How well do first-principles methods describe Eu4Sb2O (I4/mmm)?

Lattice constant a: calculated: PBEsol 4.766 Å | expt.: 4.919 Å
Lattice constant c: calculated: PBEsol 16.49 Å | expt.: 17.124 Å